DFT results

| Compound | Symmetry | Case | Theory | Remark | Result | experimental value |
|---|---|---|---|---|---|---|
| LaLuTa2O8 | C2, #5 | - | DFT (PBEsol) | - | mean atomic volume 12.6 Å³/atom | - |
| VCo3Ga4 | P4/mmm, #123 | - | DFT (PBEsol) | - | formation enthalpy -0.29 eV atom⁻¹ | - |
| YPd2Al3 | P6/mmm, #191 | - | vdW-DF3-opt2 | - | calculated VBM–CBM gap 0.00 eV | - |
| ordered Sr0.5Ca0.5I2 | P2/m, #10 | -2% (100) biaxial strain | rVV10 | without LO-TO splitting | maximum zone-center phonon frequency (no LO-TO splitting) 194 cm⁻¹ | - |
| A15 W | - | -0.75% (001) biaxial strain | AM05 | - | mean atomic volume 15.5 Å³/atom | unstrained W (Pm-3n): volume 16.42 Å³/atom (diffraction) |
| 2H-MoTe2 | P63/mmc | +2% biaxial strain in the (0001) plane | rev-vdW-DF2 | - | energy relative to the unstrained structure 8.479 meV/atom; avg. in-plane stress (+ = tension) 2.806 GPa | - |
| ordered GaAs0.2Sb0.8 | Cm, #8 | - | M08-HX | - | calculated VBM–CBM gap 3.03 eV | GaAs0.2Sb0.8 (alloy, F-43m): band gap 0.68 eV (polycrystal, 300 K, optical) |
| ZrNi2Cu | I4/mmm | - | HSE06 hybrid DFT | - | mean atomic volume 13.3 Å³/atom | - |
| Mo5WH6 | P-62m, #189 | - | RPA@r2SCAN | - | ΔE_mix vs. P63/mmc WH and P63/mmc MoH 9.594 meV/atom | - |
| TeS | P1, #1 | -1% (001) biaxial strain | DFT (PBEsol) | - | distance from tellurium to the furthest atom in its first coordination sphere 2.568 angstrom; lattice strain perpendicular to the (001) planes 0.643 % | - |
| Al5C3N | P6_3mc, #186 | +1.5% (10-10) biaxial strain | r2SCAN meta-GGA | - | c lattice constant 22.01 angstrom; theoretical density 2.956 g/cm3; average nearest-neighbour interatomic distance 1.934 angstrom; shortest Al–neighbor distance in the first coordination shell 1.858 angstrom; distance from aluminum to the furthest atom in its first coordination sphere 2.175 angstrom; lattice strain perpendicular to the (10-10) planes -0.739 % | unstrained Al5C3N (E9_4 type, P63mc): a = 3.29, c = 21.64 Å; unstrained Al5C3N (P63mc): density 3.039 g/cm³ (X-ray density, X-ray diffraction) |
| Hf2CSb | R-3m | on the lattice of Ti2CSb | DFT (PBEsol) | - | room-temperature resistivity 20.1 μΩ·cm | - |